DFT results

| Compound | Space group | experiment | Functional | Remark | Result |
|---|---|---|---|---|---|
| wurtzite BeO | - | a = 2.698, c = 4.38 Å (hexagonal) | r²SCAN | - | lattice parameter along the a axis 2.695 Å; unit-cell edge length c 4.375 Å |
| K2Mn(SO4)2·2H2O | P-1 | - | GGA-PBEsol | - | Mn spin moment 4.13 Bohr magnetons |
| Zn2P2S6 | C2/m | optical gap 3.4 eV | revPBE | it relaxed far from the starting structure | calculated band gap Eg 2.03 eV |
| beta-K2CrO4 | - | - | HSE | - | top Γ-point phonon frequency ν_max with the long-range dipole-dipole (LO-TO) correction 1020 1/cm |
| hcp Mg | P63/mmc | C33 59.4 GPa (hexagonal, single crystal), C44 16.4 GPa (hcp, single crystal), C66 17.38 GPa (hcp, 240 K) | rev-vdW-DF2 | - | single-crystal elastic constant C33 60.2 GPa; single-crystal elastic constant C44 16.5 GPa; single-crystal elastic constant C66 16.2 GPa |
| spinel CoCr2O4 | Fd-3m | band gap 2.5 eV (single crystal, 10 K, optical conductivity onset from reflectivity) | GGA-PBEsol | - | calculated smallest direct gap 0.31 eV |
| Cs2AgBiBr6 | Fm-3m | - | GGA-PBEsol | - | top Γ-point phonon frequency ν_max with the long-range dipole-dipole (LO-TO) correction 176 1/cm |
| defect stannite HgIn2Te4 | - | bulk modulus 29.9 GPa (defect stannite, single crystal, 77 K or room temperature, ultrasonic pulse superposition) | r2SCAN+D3 | - | incompressibility 29 GPa |
| tetragonal BiOBr | - | smallest direct gap 3.0 eV (293 K, optical absorption) | HSEsol | - | calculated smallest direct gap 3.39 eV |
| Ca4LaO(BO3)3 | Cm, #8 | - | r2SCANh | - | heat of formation -3.23 eV atom⁻¹ |
| Ba2InSbSe5 | Cmc21 | - | GGA-PBEsol | - | heat of formation -1.19 eV atom⁻¹ |
| C | Fd-3m | C44 576 GPa (diamond, single crystal, 298 K, adiabatic) | HSEsol | - | single-crystal elastic constant C33 1150 GPa; single-crystal elastic constant C44 618 GPa; single-crystal elastic constant C66 618 GPa |
| NdAlO3 perovskite | R-3c, #167 | - | r2SCAN0 | - | high-frequency dielectric constant ε∞ 3.89 |
| Cs2TlAgBr6 | Fm-3m | a = 11.08 Å | BEEF-vdW | - | lattice parameter along the a axis 11.468 Å |
| chalcopyrite AgGaS2 | I-42d | a = 5.75 Å (chalcopyrite, 300 K) | GGA-PBE | - | lattice parameter along the a axis 5.778 Å; unit-cell edge length c 10.627 Å |
| KZn4(BO3)3 | P2/c, #13 | - | B3LYP | - | calculated band gap Eg 4.89 eV |